compound  symmetry  system  method  remark  result  experiment
BaMgS$_{2}$  Pnma, No. 62  (1 0 0) facet, 7.1 Å film  DFT-HSE06  -  calculated VBM–CBM gap 2.59 eV  -
MnFePt2Ni4  Pmm2  neutral Pt-on-Ni antisite (site 1 of 4), 32-atom cell, from the pure elements  SevenNet-l3i5 (machine-learned potential)  -  E$_{f}$ 0.55 eV  -
Mg$_{2}$PdO$_{4}$  Cmmm, No. 65  substitutional platinum impurity at the palladium site (PtPd), 1 in 4  DFT-PBEsol  -  ΔE$_{sub}$ -0.22 eV  -
Hf$_{2}$SnSe$_{6}$  C2/m, No. 12  two-dimensional crystal, 1 layer  HSE06+D3  -  cleavage energy E$_{cl}$ 0.23 J/m2  -
Ba$_{7}$Sb$_{4}$O  C2/m, No. 12  -  r2SCAN+rVV10  -  calculated largest eigenvalue gap in the neighborhood of the Fermi level 1.246 eV; calculated energy separation between the highest filled and lowest empty states 1.246 eV  -
BaPt4Al4  I4/m  (100) surface, 8.7 Å film  BEEF-vdW  doubtful: it includes the strain energy of another functional's geometry  γ$_{surf}$ 1.21 J/m2  -
UIrSi3  I4mm  neutral U vacancy, 25-atom cell  optB86b-vdW  -  N(E) within ~0.4 eV of E$_{F}$ 1.143 states/eV per atom; DOS spin polarization near E$_{F}$ 63.77 %; total magnetic moment per cell 7.706 μ_B; largest atomic spin magnetic moment 1.833 μ_B  -
AuCu$_{2}$Sn$_{3}$  P-3m1, No. 164  (10-10) facet, 7.3 Å film  DFT-HSE06  doubtful: it includes the strain energy of another functional's geometry  γ$_{surf}$ 0.79 J/m2  -
CuAgZnBr$_{4}$  P222, No. 16  -  DFT-r2SCAN  -  ΔE$_{f}$ -0.77 eV per atom  -
MgSnO2  Aem2  neutral Mg vacancy, 32-atom cell  rVV10  -  average displacement of first-nearest-neighbor atoms away from the defect site 0.248 angstrom; largest displacement of a host atom 0.500 angstrom  -
VPO5  -  neutral V vacancy in a sheet, 28-atom cell, from the pure elements  DFT (LDA)  doubtful: it includes the strain energy of another functional's geometry  E$_{f}$ 12.61 eV  -
Ca2AgAl7  P-4m2  -  r2SCAN+SOC  -  N(E) within ~0.4 eV of E$_{F}$ 0.235 states/eV per atom  -
In$_{2}$Ga$_{4}$As$_{3}$Sb$_{3}$  P31m, No. 157  (10-10) facet, 6.4 Å film  DFT-HSE06  -  CBM depth below vacuum 4.19 eV  -
Ba$_{2}$Y$_{2}$Ge$_{2}$O  I4/mmm, No. 139  -  SG4  -  calculated energy separation between the highest filled and lowest empty states 0.000 eV  -
Sc$_{10}$Ga$_{3}$Bi$_{3}$  P-62m, No. 189  neutral bismuth on the gallium site (BiGa), 32-atom cell, from the pure elements  DFT-PBEsol  -  E$_{f}$ -0.37 eV  -
Al$_{6}$AsSb$_{5}$  Cm, No. 8  neutral antimony on the aluminum site (SbAl) (site 3 of 6), 48-atom cell, from the pure elements  DFT-r2SCAN  -  E$_{f}$ 2.09 eV  -
W2Ru3Ir3  P-6m2  neutral Ir vacancy, 24-atom cell, from the pure elements  mBEEF  doubtful: it includes the strain energy of another functional's geometry  E$_{f}$ 4.01 eV  -
Ta3Mo2Rh  Cmmm  (010) surface, 13.4 Å film  DFT-r2SCAN  -  γ$_{surf}$ 3.35 J/m2  -
CaZnO$_{2}$  Pnma, No. 62  (0 0 1) facet, 10.7 Å film  DFT (LDA)  doubtful: it includes the strain energy of another functional's geometry  γ$_{surf}$ 1.36 J/m2  -
nickel disulphide  Pnnm, No. 58  -  r2SCAN+rVV10  -  volume 14.8 Å^3/atom  NiS2 (Pa-3): volume = 15.24 Å³/atom (135 K, diffraction)
MgGa$_{2}$HfO$_{6}$  R3, No. 146  -  DFT-r2SCAN  -  length of lattice vector a 5.130 angstrom; cell length c 13.78 angstrom  -
Ta$_{6}$W$_{5}$Al  C2/m, No. 12  neutral vacant tantalum site (VTa) (next to 2 Al, 6 Ta and 6 W), 24-atom cell  DFT-PBEsol  -  N(E) within ~0.4 eV of E$_{F}$ 0.744 states/eV per atom  -
LaNiAgSi$_{2}$  P4/nmm, No. 129  (1 0 0) facet, 4.2 Å film  PBEsol+DMFT  -  largest paramagnetic-state d-shell local moment at long times 0.017 μ_B; largest instantaneous d-shell magnetic moment 1.007 μ_B; quasiparticle mass renormalization 1.046  -
In$_{2}$Ga$_{4}$Te$_{3}$S$_{3}$  -  substitutional iodine impurity at the tellurium site (ITe) (next to 3 Ga) in a sheet, 1 in 9  DFT-HSE06  doubtful: the k-mesh, or the interpolation on it, may be too coarse  WF 4.12 eV  -
Hf$_{2}$GeN  P6$_{3}$/mmc, No. 194  (11-20) facet, 6.4 Å film  DFT-HSE06  doubtful: it includes the strain energy of another functional's geometry  γ$_{surf}$ 1.75 J/m2  -
BaMgCu$_{2}$  R-3m, No. 166  (11-20) facet, 4.5 Å film  DFT-HSE06  -  calculated VBM–CBM gap 0.00 eV  -
TlO3Cl  R3m  (11-20) surface, 6.0 Å film  DFT-HSE06  -  calculated VBM–CBM gap 5.75 eV  -
TiGa6  P63/mmc  Nb substituting for Ti, 1 in 6  r2SCAN+D3(BJ)-ATM  doubtful: it includes the strain energy of another functional's geometry  ΔE$_{sub}$ 0.57 eV  -
Rh$_{2}$Zn  I4/mmm, No. 139  substitutional indium impurity at the zinc site (InZn), 1 in 9  N12  -  N(E) within ~0.4 eV of E$_{F}$ 1.169 states/eV per atom  -
La$_{3}$NPBi  P2$_{1}$/m, No. 11  neutral vacant lanthanum site (VLa) (5-fold site), 24-atom cell, from the pure elements  PET-MAD-S 1.6 (machine-learned potential)  -  E$_{f}$ 4.60 eV  -
AuBiOS  Cmme, No. 67  -  DFT-PBEsol  -  N(E) within ~0.4 eV of E$_{F}$ 0.048 states/eV per atom  -
Tl$_{2}$MnCl$_{2}$Br$_{4}$  I4/mmm, No. 139  neutral chlorine on the manganese site (ClMn), 36-atom cell  DFT-HSE06  -  calculated largest eigenvalue gap in the neighborhood of the Fermi level 0.407 eV; total magnetic moment per cell 10 μ_B; largest atomic spin magnetic moment 3.450 μ_B  -